Simulation summary

We ran DFT (PBEsol) on LiPtIn$_2$ [Fm-3m] and found that its electronic DOS in a window of about ±0.2 eV centered on the Fermi energy is 0.250 states/eV per atom and its Fermi velocity averaged over the Fermi surface is 10.91 10⁵ m/s.
When SnNbS$_2$Se$_2$ [P3m1] is calculated with MACE-MPA-0 (machine-learned potential) (remark: doubtful: it includes the strain energy of another functional's geometry), the ΔE$_f$ is -0.46 eV/atom.
We ran DFT (PBEsol) on RbB3C5 [Amm2] and found that its ΔE$_f$ is 0.16 eV/atom.
When TiN (Fm-3m) is measured, the formation enthalpy is -338 kJ/mol (fcc). When TiN is calculated with TPSS, the ΔE$_f$ is -1.80 eV/atom.
We ran PET-OMat-S (machine-learned potential) on RuCo$_3$Si$_8$ [C2/m] and found that its bulk elastic modulus is 157 GPa.
When potassium lutetium tetrafluoride (KLuF4) [#166] is calculated with DFT (PBE) (remark: doubtful), the hole eff. mass (directional harmonic avg.) is 3.169 mₑ.
When SnSiGe$_2$ [P3m1] (uniaxially strained by -1.2% along [11-20]) is calculated with DFT (r2SCAN), the strain energy per atom is 1.346 meV per atom and the uniaxial stress (tension positive) is -1.379 GPa.
We ran HSE06@PBE on a 2D slab of ZrPtS$_2$Se$_2$ (under an in-plane biaxial strain of +1.5%) and found that its calculated minimum vertical band gap is 1.819 eV.
We ran PET-OMat-S (machine-learned potential) on Zr$_8$N$_5$ [P-4m2] and found that its ΔE$_f$ is -1.44 eV/atom.
Experimentally, unstrained SiC (α, wurtzite, P63mc) has an electron mass of 0.6 m_e. We ran GFN1-xTB (tight binding) on 27R-SiC [R3m] (-2.4% uniaxial strain along [1-100], other dimensions held) and found that its electron effective mass is 0.57 mₑ.
In experiments on unstrained Ti (P63/mmc), the volume is 17.66 Å³/atom (diffraction). We ran DFT (LDA) on hexagonal close-packed Ti (uniaxially strained by +1.5% along [0001]) and found that its volume per atom is 16.3 Å3/atom.
When HfZrO$_4$ [Cmmm] (uniaxially strained by -1.6% along [001]) is calculated with DFT (PBEsol), the strain energy per atom is 3.945 meV per atom and the uniaxial stress (tension positive) is -6.176 GPa.